{"compound": "CuO", "space_group": "P21/c", "method": "r²SCAN+U", "V/N [Å³/atom]": 9.9, "experimental value": "CuO (C2/c): volume 10.13 Å³/atom (diffraction)"}
{"compound": "orthorhombic Na3W2O7", "space_group": "Cmc21", "method": "r²SCAN+rVV10", "bulk modulus B [GPa]": 114}
{"compound": "rhombohedral LuY(BO3)2", "space_group": "R-3", "system": "wavelength: 589", "method": "HSE06 with independent particles, at 589 nm", "HSE06 refractive index at 589 nm (for photon energies below the direct gap)": 1.75, "589 nm birefringence with the HSE06 hybrid functional (if the photon energy is less than the direct gap)": 0.051}
{"compound": "tetragonal MgSb2", "space_group": "I4122", "system": "temperature: 300", "method": "r²SCAN+rVV10", "maximum directional lattice thermal conductivity at 300 K from the Boltzmann transport equation with r2SCAN [W/(m·K)]": 4.25, "Tr(κL)/3 of the isotopically pure material at 300 K (BTE, r2SCAN functional) [W/(m·K)]": 3.53, "four-phonon (4ph) share of scattering among the phonons responsible for heat transport at 300 K from the Peierls–Boltzmann equation in r2SCAN [%]": 11.2, "phonon MFP at 50% of cumulative κL at 300 K from the Boltzmann transport equation with r2SCAN [nm]": 53.0, "r2SCAN phonon thermal conductivity in the a direction at 300 K from Boltzmann transport theory [W/(m·K)]": 3.11, "κL along b at 300 K (r2SCAN, phonon BTE) [W/(m·K)]": 3.11}
{"compound": "tetragonal Zn19Ta14Te18S4", "space_group": "P-4m2", "method": "r²SCAN", "ΔEf [eV per atom]": -0.46}
{"compound": "orthorhombic Fe2O3 (ferric oxide)", "space_group": "Imm2", "method": "r²SCAN+U", "V/N [Å³/atom]": 16.2, "experimental value": "Fe2O3 (R-3c): volume 10.06 Å³/atom (diffraction)"}
{"compound": "monoclinic BeB6C", "space_group": "C2/m", "system": "(40-1) facet", "method": "r²SCAN", "surface formation energy [J/m²]": 3.02}
{"compound": "orthorhombic MgGa2SiN4", "space_group": "Pmn21", "method": "r²SCAN", "bulk modulus B [GPa]": 193}
{"compound": "cubic LiWAs", "space_group": "F-43m", "method": "r²SCAN+rVV10", "net magnetic moment μ [μB per atom]": 0.46}
{"compound": "rhombohedral Mg2Ni3Ge", "space_group": "R-3m", "method": "phonons alone in PBEsol, at 300 K", "electronic mean free path ℓ at T = 300 K [nm]": 15.2}
{"compound": "orthorhombic RbSnGe2As3", "space_group": "Pnma", "system": "temperature: 300, bands: hse06, carriers: holes, doping: 19", "method": "perturbation theory (r²SCAN)", "ε_inf specified in the AMSET settings": 9.1}
{"compound": "zinc-blende scandium nitride", "method": "r²SCAN", "mass density [g/cm3]": 3.39, "energy of cohesion [eV per atom]": 6.24, "experimental value": "ScN (cubic, Fm-3m): density 4.21 g/cm³ (theoretical (fully dense) density); ScN (rock-salt, Fm-3m): cohesive energy 6.7 eV per atom"}